DFT results

With DFT-LDA, we obtain for Bi on the Ge site (Bi_Ge) (site 6 of 6) in SnSi6CGe6 (#8) (on 1 of 18 sublattice sites) a N(E) within ~0.4 eV of E_F of 0.096 states/eV per atom.

With GGA-PBEsol, we obtain for the (11-20) surface plane of Ba2PtNi (#160) (8.6 Å thin film) a net magnetic moment μ of 0.04 μB/atom.

Calculations on Ti5Ni6Al (#71) with MACE-MPA-0 (machine-learned potential) yield an atomic volume of 13.3 Å^3/atom.

With r²SCAN, we obtain for the (11-20) surface of Pd3AuSn6 (R-3m) (8.8 Å film) (remark: doubtful) a N(E) within ~0.2 eV of E_F of 0.407 states/eV per atom.

Calculations on YbGdCu4 (I-4m2) with r²SCAN (remark: 4f moments left out) yield a net magnetic moment μ of 1.24 μB/atom.

With rVV10, we obtain for a neutral Ta monovacancy (V_Ta) in TaPt2S3Se3 (#156) (36-atom simulation cell) a N(E) within ~0.4 eV of E_F of 0.281 states/eV per atom.

Calculations on the (11-20) surface plane of sodium hydrosulfide (#160) (11.1 Å thin film) with PET-MAD-S 1.6 (machine-learned potential) yield a surface energy per unit area of 0.30 J/m2.

Calculations on CrPd12Sn3 (#123) with r²SCAN yield a lattice parameter a of 3.988 Å and a c-axis length of 15.81 Å.

With HSE, we obtain for the (100) surface plane of LaRhNiSnSb (#129) (4.4 Å thin film) (remark: doubtful) a work function φ of 3.99 eV.

With RS-DDH, we obtain for Au on the Ta site (Au_Ta) in magnesium tantalate (#136) (on 1 of 8 sublattice sites) (remark: doubtful) a calculated largest gap near E_F of 2.651 eV. As measured, MgTa2O6 (P42/mnm) has an optical gap of 4.28 eV (at an unstated temperature, from the absorption edge in transmission, on a single crystal).

Calculations on neutral antisite W on the Ta sublattice (W_Ta) (site 2 of 2) in Ta2WMoN4 (#156) (32-atom simulation cell) with r²SCAN (remark: doubtful: the cells may differ in a second way, such as a distortion that only some of them made, so their differences needn't come from the stated change) yield a N(E) within ~0.4 eV of E_F of 0.276 states/eV per atom.

With HSE06+D3, we obtain for CdAt2 (#166) a calculated minimum direct band gap of 2.377 eV.